formula & symmetry & system & functional & remark & result & experiment \\
\hline
GeSi5N8 & Pm & +3% uniaxial strain along [010] & DFT-PBE & - & volume 11.2 Å³/atom & - \\
NiCuAl2 intermetallic & P4/mmm, tetragonal & +0.5% (100) biaxial strain & DFT-PBE & - & volume 12.7 Å³/atom & - \\
CoPt3GeSi3 & Pm, monoclinic & +2% (010) biaxial strain & SevenNet-0 (machine-learned potential) & - & volume 14.8 Å³/atom & - \\
InSb & P4/mmm & - & PET-OMat-S (machine-learned potential) & - & volume 29.5 Å³/atom & InSb (F-43m): volume = 33.98 Å³/atom (diffraction) \\
Cu3Au3Sn2 intermetallic & P-6m2, hexagonal & - & MACE-MPA-0 (machine-learned potential) & - & formation energy 0.00 eV/atom & - \\
CdI2-type HfSe2 & - & - & DFT (LDA) & without LO-TO splitting & highest zone-center phonon 220 cm-1 & - \\
SnSi4C5 & R3m, rhombohedral & - & PET-OMat-S (machine-learned potential) & - & formation energy 0.05 eV/atom & - \\
indium iron oxide (InFeO3) & R3c, rhombohedral & FM state & DFT (LDA) & - & largest spin moment on one atom 0.893 μB & - \\
wurtzite InN & P63mc & - & DFT (LDA) & doubtful & shear modulus (Hill average) 56.38 GPa; Young's modulus (Hill average) 150.1 GPa; elastic constant C11 230.8 GPa; elastic constant C12 119.2 GPa; elastic constant C13 98.26 GPa; elastic constant C33 241.7 GPa & C12 = 104 GPa (wurtzite, 300 K); InN (P63mc): C11 = 225 GPa (film, grazing-incidence inelastic x-ray scattering), C13 = 108 GPa (film, grazing-incidence inelastic x-ray scattering), C33 = 265 GPa (film, grazing-incidence inelastic x-ray scattering) \\
PtPdSi2 & Pmn21 & -1.2% uniaxial strain along [100] & DFT-PBE & - & volume 15.2 Å³/atom & - \\
SrSi6N8 & Imm2, orthorhombic & - & rSCAN & - & theoretical smallest direct gap 4.092 eV & - \\
indium telluride (InTe) & - & 2D slab, in the InSe lattice & DFT (LDA) & without LO-TO splitting & highest zone-center phonon 231 cm-1 & - \\
lithium gallium bromide (LiGaBr4) & - & 2D slab & DFT-PBE & - & ionization potential 7.00 eV & - \\
Al2PAs & R3m, rhombohedral & -1.2% (0001) biaxial strain & DFT-PBEsol & - & energy relative to the unstrained cell 3.432 meV/atom; mean in-plane stress, positive in tension -2.143 GPa & - \\
zinc-blende AlAs & - & -1.5% (001) biaxial strain & DFT-r2SCAN & - & volume 22.6 Å³/atom & unstrained AlAs (F-43m): volume = 22.67 Å³/atom (diffraction) \\
rhombohedral BiFeO3 & - & - & DFT-PBE & - & volume 12.8 Å³/atom & volume = 12.36 Å³/atom (296 K, diffraction) \\